Calculated properties

rock salt lead(II) telluride in No. 225 by r²SCAN+rVV10 → cell volume per atom 34 A^3/atom; vs experimental value: volume 33.60 Å³/atom (diffraction)
Gd2GeAt2 in No. 164 by r²SCAN+rVV10 → cell volume per atom 35 A^3/atom